GaSnO(BO3) (Pbcn, no. 60) by r2SCAN+rVV10 → volume 11.6 Å^3/atom
Pb(IO3)F (Pm) by r2SCAN meta-GGA → volume 16.9 Å^3/atom
GaTeCl (Pnnm, no. 58) by optB86b-vdW → volume 28.8 Å^3/atom; vs measured: volume = 28.80 Å³/atom (diffraction)
BaAgP (P63/mmc, no. 194) by r2SCAN+rVV10 → volume 25.7 Å^3/atom; vs measured: volume = 25.76 Å³/atom (diffraction)
NaLi3TiO4 (I4/m, no. 87) by r2SCAN+rVV10 → volume 10.8 Å^3/atom
Na3InCl4 (R3m), no spin by r2SCAN meta-GGA → volume 25.4 Å^3/atom
YBiTe4 (P4/nmm, no. 129) by r2SCAN+rVV10 → volume 30.3 Å^3/atom
Hg3AsBr3 (P-3m1) by HSE06+D3 → volume 29.1 Å^3/atom
AuThN (I4/mmm, no. 139) by r2SCAN meta-GGA → volume 20.9 Å^3/atom
Mg6Al2Si (P-62m, no. 189) by r2SCAN meta-GGA → volume 20.0 Å^3/atom
BiPO4 (P21/m) by r2SCAN+rVV10 → volume 13.3 Å^3/atom; vs measured: volume = 13.44 Å³/atom (diffraction)
ThTe2I2 (P-1, no. 2) by vdW-DF3-opt2 → volume 39.6 Å^3/atom; vs measured: ThTe2I2 (C2/m): volume = 39.44 Å³/atom (diffraction)
CsSn2I4Br (I4/mcm, no. 140) by r2SCAN+rVV10 → volume 38.6 Å^3/atom
MgMoO4 (I41/amd, no. 141) by r2SCAN meta-GGA → volume 12.5 Å^3/atom; vs measured: MgMoO4 (C2/m): volume = 13.23 Å³/atom (293 K, diffraction)
HfZr3 (Pm-3m, no. 221) by r2SCAN+rVV10 → volume 22.9 Å^3/atom
RbAlMo2O8 (P-3m1, no. 164) by r2SCAN+rVV10 → volume 16.2 Å^3/atom